crystal, space group, case, method, remark, top zone-centre optical mode [cm⁻¹], measured
orthorhombic BiVO4, "Cmmm, No. 65", -, PET-MAD-S 1.6 (machine-learned potential), without LO-TO splitting, 657, "BiVO4 (C2/c): highest zone-centre phonon 831 cm⁻¹ (295 K, Raman scattering)"
trigonal Pb3S2Se, "P-3m1, No. 164", -, DFT (r2SCAN), without LO-TO splitting, 236, -
In4PAsSb2, P3m1, -, PET-MAD-S 1.6 (machine-learned potential), without LO-TO splitting, 302, -
3R-CuInO2, -, -1% uniaxial strain along [0001], DFT-PBE, without LO-TO splitting, 637, "unstrained CuInO2 (3-layer polytype, R-3m): highest zone-centre phonon 678 cm⁻¹ (powder, Raman)"
trigonal Ga2Al2N3Sb, "P3m1, No. 156", -, PET-OMat-S (machine-learned potential), without LO-TO splitting, 699, -
hexagonal MoSSe, "P-6m2, No. 187", at 1 GPa, PET-OMAD-S+D3(BJ) (machine-learned potential), without LO-TO splitting, 454, "MoSSe (Janus 2H-type monolayer, P3m1): highest zone-centre phonon 441 cm⁻¹ (monolayer, 298 K, Raman)"
orthorhombic WMo, "Cmme, No. 67", -, DFT-PBEsol, without LO-TO splitting, 257, -
trigonal LaYS3, "P3m1, No. 156", -, DFT-PBE, without LO-TO splitting, 279, -
TlLi3H8N4, I-4, -, PET-OMAD-S (machine-learned potential), without LO-TO splitting, 3396, -
Y2ScAlO6, P4/mmm, -, DFT-PBEsol, without LO-TO splitting, 855, -
α2-Ti3Ga, -, -1.5% uniaxial strain along [11-20], DFT (r2SCAN), without LO-TO splitting, 300, -
cubic KSrWNbO6, "F-43m, No. 216", -, PET-OMat-S (machine-learned potential), without LO-TO splitting, 797, -
WSeTe, -, "atomically thin sheet, +2.25% uniaxial strain along a shortest lattice vector", DFT (r2SCAN), without LO-TO splitting, 279, -
SnWO5, I4mm, -, CHGNet 0.3.0 (machine-learned potential), without LO-TO splitting, 930, -
PtPd2, I4/mmm, on the lattice of PtNi2, MACE-MPA-0 (machine-learned potential), without LO-TO splitting, 308, -
rhombohedral ZnSnN2, "R3m, No. 160", -, PBE+D3(BJ), without LO-TO splitting, 616, -
cubic MnAl3, "Pm-3m, No. 221", -, DFT (r2SCAN), doubtful; without LO-TO splitting, 357, -
NaBi, P4/mmm, -, revPBE, without LO-TO splitting, 147, -
cubic LiPb, "Fd-3m, No. 227", -, MACE-MPA-0 (machine-learned potential), without LO-TO splitting, 203, -
tetragonal AgHf2Sb3, "P-4m2, No. 115", -, PET-OMat-S (machine-learned potential), without LO-TO splitting, 165, -
orthorhombic Al3NPAs, "Imm2, No. 44", -, PET-MAD-S 1.6 (machine-learned potential), without LO-TO splitting, 549, -
orthorhombic Li2Nb3S6Te, "Amm2, No. 38", -, PET-OMAD-S (machine-learned potential), without LO-TO splitting, 423, -
tetragonal Hg3ZnTe4, "P-4m2, No. 115", -, AM05, without LO-TO splitting, 173, -
tetragonal BaCaHf2O6, "P4/mmm, No. 123", -, MACE-MPA-0 (machine-learned potential), without LO-TO splitting, 790, -
tetragonal Cu2GePAs, "P4mm, No. 99", -, PET-OMat-S (machine-learned potential), without LO-TO splitting, 219, -
zinc-blende SiGe, -, +2.4% biaxial strain in the (110) plane, GFN1-xTB (tight binding), without LO-TO splitting, 321, "Si0.5Ge0.5 (diamond-type random alloy, Fd-3m): highest zone-centre phonon 490 cm⁻¹ (film, 300 K, Raman scattering)"
rhombohedral NaBiF4, "R-3m, No. 166", -, DFT-PBE, without LO-TO splitting, 414, -
InAs, -, +0.75% biaxial strain in the (110) plane, PBEsol+D3(BJ)-ATM, without LO-TO splitting, 215, "unstrained InAs (F-43m): highest zone-centre phonon 217 cm⁻¹ (at room temperature, by Raman scattering)"
B2 RuNb, -, -, DFT (LDA), without LO-TO splitting, 131, -
tetragonal Ba2ZrSnO6, "P4/mmm, No. 123", -, DFT-PBEsol, without LO-TO splitting, 714, -
tetragonal TiCo2Al, "P4/mmm, No. 123", -, MACE-MPA-0 (machine-learned potential), without LO-TO splitting, 367, -
trigonal GeSi3, "P3m1, No. 156", -, GFN1-xTB (tight binding), without LO-TO splitting, 444, "Si0.75Ge0.25 (diamond-type random alloy, Fd-3m): highest zone-centre phonon 502 cm⁻¹ (film, 300 K, Raman scattering)"